Computed values

compound  space group  case  functional  average volume per atom [Å^3/atom]  observed
ordered Mg<sub>0.5</sub>Cd<sub>0.5</sub>Se<sub>0.5</sub>Te<sub>0.5</sub>  Pmm2, orthorhombic  -  LDA  29.9  -
NbW  Pm-3m  -  rVV10  17.4  -
B11 TiAg  P4/nmm, tetragonal  -0.75% strain applied along the [100] axis  PBEsol  16.5  unstrained TiAg (P4/mmm): volume = 17.17 Å³/atom (diffraction)
CdSiNSb  P3m1  at 1 GPa  LAK  21.9  -
yttrium hexaboride  Pm-3m, cubic  -  PBEsol  9.7  -
TaVO<sub>5</sub>  P2<sub>1</sub>/m, monoclinic  +2% (100) biaxial strain  PBE  13.6  unstrained TaVO5 (Pnma): volume = 16.19 Å³/atom (diffraction)
ZrTaWN<sub>3</sub>  P3m1, trigonal  at 5 GPa  r²SCAN  10.8  -
ordered Ge<sub>0.3</sub>Si<sub>0.7</sub>  Cm, monoclinic  -2% (100) biaxial strain  Tersoff (force field)  20.2  -
Cd6S4SeTe  P3m1  -  Stillinger-Weber (force field)  26.7  -
alpha-lithium gallium oxide  -  -  PBE+D3(BJ)  9.0  LiGaO2 (Pna21): volume = 10.75 Å³/atom (diffraction)
MgAg2SnS4  I-4  -  PBEsol  23.2  -
ordered Cd<sub>0.5</sub>Zn<sub>0.5</sub>SiO<sub>3</sub>  R3, rhombohedral  +3% (0001) biaxial strain  PBEsol  10.2  -
palmierite-type Sr<sub>3</sub>P<sub>2</sub>O<sub>8</sub>  -  +1% strain applied along the [11-20] axis  MACE-MPA-0+D3(BJ) (machine-learned potential)  12.9  unstrained Sr3P2O8 (R-3m): volume = 12.76 Å³/atom (diffraction)
Si<sub>2</sub>CGe  P3m1, trigonal  -1% (10-10) biaxial strain  GFN1-xTB (tight binding)  16.4  -
SrPCl  I4mm, tetragonal  -  PET-OMat-S (machine-learned potential)  31.6  -
PbCaSb<sub>4</sub>O<sub>12</sub>  P-31m, trigonal  -  PBE  15.1  -